Calculated properties

Task: estimate the r2SCAN+rVV10 result for PbFCl-type lanthanum sulfofluoride.
Answer: bulk elastic modulus 102 GPa

Task: estimate the DFT (r2SCAN) result for Co₂Sc₆H (P2₁/c, no. 14).
Answer: bulk elastic modulus 79 GPa

Task: estimate the DFT (r2SCAN) result for PdMgF₆ (Fm3̄m, no. 225).
Answer: bulk elastic modulus 81 GPa

Q: What does r2SCAN+rVV10 give for In3Se4 (P-43m)?
A: The bulk elastic modulus is 30 GPa.

Task: estimate the r2SCAN+rVV10 result for ordered GaSe₀.₅S₀.₅ (P6̄m2, no. 187).
Answer: bulk elastic modulus 34 GPa

Task: estimate the DFT (r2SCAN) result for pyrite-type RhSe2 (Pa-3).
Answer: bulk elastic modulus 123 GPa

Q: What does DFT (r2SCAN) give for PdMoZr₂ (Fm3̄m, no. 225)?
A: The bulk elastic modulus is 159 GPa.

Task: estimate the r2SCAN+D4 result for diantimony tritelluride (C2/m, no. 12).
Answer: bulk elastic modulus 19 GPa
Measurements on Sb2Te3 (R-3m) find a bulk modulus of 30.2 GPa (powder, high-pressure X-ray diffraction).

Q: What does DFT (r2SCAN) give for ZrCdN₂ (P3m1, no. 156)?
A: The bulk elastic modulus is 174 GPa.

Q: What does r2SCAN+D4 give for BiGeTe₃ (P3̄1m, no. 162)?
A: The bulk elastic modulus is 22 GPa.

Task: estimate the DFT (r2SCAN) result for MgHf5N6 (C2/m).
Answer: bulk elastic modulus 261 GPa

Q: What does r2SCAN+U give for Ti₃Ni₃Li₄Sb₂O₁₆ (Cm, no. 8)?
A: The bulk elastic modulus is 147 GPa.